First-principles data

crystal; symmetry; system; method; remark; result; lab value
TiNbGe4; F222; -; LDA; doubtful: it includes the strain energy of another functional's geometry; energy of formation -0.47 eV/atom; -
YScInN3; I4mm; -; PBEsol; -; "lattice constant a 3.308 Å; lattice constant c 14.01 Å; density 6.296 g/cm³; mean distance to the nearest neighbour 2.257 Å"; -
NbSe8Ta2W; P-1; -; PBE; doubtful: it includes the strain energy of another functional's geometry; energy of formation -0.48 eV/atom; -
copper(II) chloride (CuCl2); -; 2D sheet, +3% uniaxial strain in its plane, at right angles to a shortest lattice vector, other dimensions held; r²SCAN; -; largest spin moment on one atom 0.543 μB; -
CuITe2; P21/c; -; PBE+D3(BJ); doubtful; hole mass (harmonic mean over directions) 0.810 m_e; -
In2Pb; Fm-3m; on the lattice of Mg2Pb; PBEsol; doubtful; density of states within about 0.2 eV of the Fermi level 0.220 states/eV per atom; -
CrTaC2; P4/mmm; -; r²SCAN; -; bulk modulus 288 GPa; -
hexagonal-diamond germanium; -; -; PET-MAD-S 1.6 (machine-learned potential); -; volume 23.0 Å³/atom; Ge (Fd-3m): volume 22.63 Å³/atom (298 K, diffraction)
AsBiHgPb; R3m; -; rSCAN; -; "density of states within about 0.2 eV of the Fermi level 0.459 states/eV per atom; mean Fermi velocity 4.399 10⁵ m/s"; -
AuCuO2; R-3m; -; MACE-MPA-0 (machine-learned potential); -; volume 14.6 Å³/atom; -
TaVCo6; P-6m2; at 12 GPa; r²SCAN; -; density of states within about 0.2 eV of the Fermi level 0.758 states/eV per atom; -
zinc-blende ZnO; -; -; HSE06@PBE; -; computed smallest direct gap 2.357 eV; band gap 3.27 eV (zinc blende)
PbTiO3; Amm2; -0.75% biaxial strain in the (001) plane; SevenNet-l3i5 (machine-learned potential); -; lowest optical phonon at the zone centre (negative if imaginary) 73.12 cm⁻¹; -
Cd3HgS2Se2; Pmm2; -; PBEsol; -; elastic Debye temperature 185.0 K; -
ilmenite-type ZnTiO3; R-3; +2.4% uniaxial strain along [11-20]; rigid-ion Morse (force field); -; volume 10.5 Å³/atom; -
O12SW3; Pmmm; -; PBE; -; energy of formation -1.56 eV/atom; -